DFT results

crystal, symmetry, case, functional, remark, result, lab value
RuCuAl4, I422, "(100) surface, 11.9 Å film", r2SCAN+rVV10, -, electronic DOS in a window of about ±0.2 eV centered on the Fermi energy 0.436 states/eV per atom, -
AlGa2F9, #164, -, r²SCAN, doubtful: it includes the strain energy of another functional's geometry, E_f -3.2 eV atom⁻¹, -
Mg2AlNbO6, #146, "substitutional silicon impurity at the aluminum site, substitution level 1/4", LDA, -, total magnetic moment per cell 1 Bohr magnetons; largest on-site spin moment 0.212 Bohr magnetons, -
LiPd, P-6m2, "(11-20) surface, 9.6 Å film", LDA (VWN), doubtful: it includes the strain energy of another functional's geometry, surface energy σ 1.5 J/m2, -
Nb(001) slab, #229, 4.9 Å slab, EAM (force field), -, surface energy σ 2.4 J/m2, "Nb (Im-3m): mean surface energy = 2.1 J/m² (high temperature, printed temperature unit doubtful)"
ScInN2, #25, "substitutional tin impurity at the indium site (site 1 of 3), substitution level 1/6", PET-MAD-S 1.6 (machine-learned potential), -, substitutional energy 0.2 eV, -
SrCaTi2O6, #121, -, AM05, -, computed band gap 2.2 eV, -
monoclinic Ga2O3(100) slab, -, 11.8 Å slab, GGA-PBE, -, valence band maximum below the vacuum level 6.9 eV, -
alpha-Si3N4, -, "neutral vacancy on the nitrogen sublattice (site 1 of 4), simulation box of 28 atoms", GGA-PBE, -, mean outward relaxation of the nearest neighbours around the defect -0.047 Å; largest host-atom relaxation distance 0.194 Å, -
SnGe2S3(11-20) slab, #156, 3.8 Å slab, GGA-PBEsol, -, surface energy σ 0.2 J/m2, -
GaTe, -, two-dimensional crystal, MS2, -, valence band maximum below the vacuum level 5.5 eV, -
MgCdI4, C2/m, "sheet, 1 layer", r2SCAN+D4, -, cleavage energy Ecl 0.1 J/m2, -
SnSi4Ge5, #8, "neutral germanium self-interstitial, vs. pure elements, 30 atoms/cell", GGA-PBE, doubtful: it includes the strain energy of another functional's geometry, formation energy E_f 3.4 eV, -
Ir4ZnAlB4(110) slab, #12, 11.3 Å slab, GGA-PBE, -, computed band gap 0.0 eV, -
ZrV2CN2, #156, "substitutional sulfur impurity at the nitrogen site (next to 3 V and 3 Zr), with 25% sulfur", PW91, -, electronic DOS in a window of about ±0.4 eV centered on the Fermi energy 0.661 states/eV per atom, -
PtCu2(001) slab, #71, 11.9 Å slab, MEAM (force field), -, surface energy σ 1.3 J/m2, -
beta-NaS(11-20) slab, -, 4.5 Å slab, r²SCAN, -, valence band maximum below the vacuum level 4.0 eV, -
TiMoCo, #46, -, r²SCAN, -, electronic DOS in a window of about ±0.2 eV centered on the Fermi energy 0.991 states/eV per atom, -
RbSn2AsBr2, #187, "substitutional selenium impurity at the bromine site, substitution level 1/8", GGA-PBE, doubtful, total magnetic moment per cell 0.321 Bohr magnetons; largest on-site spin moment 0.021 Bohr magnetons, -
Sc2OSSe, P63mc, "(11-20) surface, 7.1 Å film", SevenNet-0 (machine-learned potential), -, surface energy σ 0.5 J/m2, -
La2ZnHg, #225, -, PET-OMat-S (machine-learned potential), -, E_f -0.4 eV atom⁻¹, -
InBr(010) slab, #63, 12.1 Å slab, r²SCAN, -, computed lowest direct bandgap 1.667 eV, "bulk InBr (Cmcm): smallest direct gap = 2.33 eV (2 K, polarised reflection)"
InGaP2(11-20) slab, #156, 6.0 Å slab, GGA-PBEsol, -, surface energy σ 0.7 J/m2, -
Sc3Al2N5, #71, -, GGA-PBEsol, -, hole eff. mass (directional harmonic avg.) 0.392 m₀, -
CdSiAs2, -, "film with its surfaces parallel to the (11-20) planes, ~8 Å thick, indexed on the ordered crystal's axes", GGA-PBE, -, lattice constant a 7.206 Å; b-axis lattice constant 7.271 Å; average nearest-neighbor distance 2.409 Å; vertical height h between the lowest and highest atoms 7.560 Å, -
Ge3Si, P3m1, "(11-20) surface, 9.9 Å film, hydrogen-capped", GGA-PBEsol, -, computed band gap 1.1 eV, -
MoSeTe, #187, "neutral molybdenum antisite on the tellurium site, simulation box of 24 atoms", rev-vdW-DF2, doubtful, total magnetic moment per cell 0.225 Bohr magnetons; largest on-site spin moment 0.110 Bohr magnetons, -
zinc-blende GaSb, -, "substitutional lead impurity at the gallium site, substitution level 1/16", MACE-MPA-0 (machine-learned potential), -, substitutional energy 0.8 eV, -
Si3Ge(010) slab, #9, 13.4 Å film with H-terminated surfaces, GGA-PBEsol, -, surface formation energy with respect to the bulk and H2 molecules 0.198 J/m2, -
In4Ga3As7, #1, "neutral indium antisite on the gallium site (site 2 of 2), vs. pure elements, 28 atoms/cell", AM05, doubtful: it includes the strain energy of another functional's geometry, formation energy E_f 0.3 eV, -
InAl2N3, #36, "substitutional carbon impurity at the nitrogen site (3-fold site), with 16.7% carbon", optB86b-vdW, -, total magnetic moment per cell 1 Bohr magnetons; largest on-site spin moment 0.282 Bohr magnetons, -
MoSTe, #164, "neutral vacancy on the sulfur sublattice, biaxially strained by -0.8% in the (0001) plane (ordered-cell indices), supercell of 24 atoms", B3LYP, -, computed energy gap between occupied and unoccupied states 0.000 eV, -